{"formula": "PtC", "sg": "P312", "xc": "r2SCAN+rVV10", "energy of formation [eV/atom]": 0.10}
{"formula": "delafossite CuGaO2", "sg": "R-3m", "xc": "r2SCAN+rVV10", "volume [Å³/atom]": 10.8, "experiment": "volume = 11.32 Å³/atom (diffraction)"}
{"formula": "Fe5Si3", "sg": "I4/mcm", "xc": "DFT-PBEsol", "volume [Å³/atom]": 10.9, "experiment": "Fe5Si3 (P63/mcm): volume = 11.58 Å³/atom (diffraction)"}
{"formula": "LiMnMoO4F", "sg": "C2/c", "xc": "DFT-r2SCAN", "volume [Å³/atom]": 13.6}
{"formula": "MoSbO5", "sg": "P21/c", "case": "no spin", "xc": "r2SCAN+rVV10", "density [g/cm³]": 6.17, "cohesive energy [eV/atom]": 5.07, "states at Fermi level [per eV per atom]": 0.293}
{"formula": "ZrReN2 (111)", "sg": "Pnma", "xc": "DFT-PBEsol", "work function [eV]": 3.59}
{"formula": "KSbF6", "sg": "Fm-3m", "xc": "DFT-r2SCAN", "volume [Å³/atom]": 23.2}
{"formula": "NiFeVO5", "sg": "C2/c", "xc": "r2SCAN+U", "volume [Å³/atom]": 12.0}
{"formula": "rutile PdF2", "sg": "P42/mnm", "xc": "DFT-HSE06", "calculated least direct gap [eV]": 3.20, "density [g/cm³]": 5.63, "energy above competing phases [meV/atom]": -168, "experiment": "density = 5.8 g/cm³ (tetragonal)"}
{"formula": "BiMnF6", "sg": "P-1", "xc": "r2SCAN+U+rVV10", "remark": "the magnetic order is undecided", "largest atomic moment [μB]": 3.32, "magnetisation [T]": 0.45, "lead of parallel spins over the best other order [meV per magnetic atom]": 0.0}
{"formula": "Fe3NiP2", "sg": "Pmc21", "xc": "DFT-r2SCAN", "shear modulus [GPa]": 95, "Young's modulus [GPa]": 241}
{"formula": "SnVO2", "sg": "Pnnm", "xc": "r2SCAN+U+rVV10", "volume [Å³/atom]": 13.5}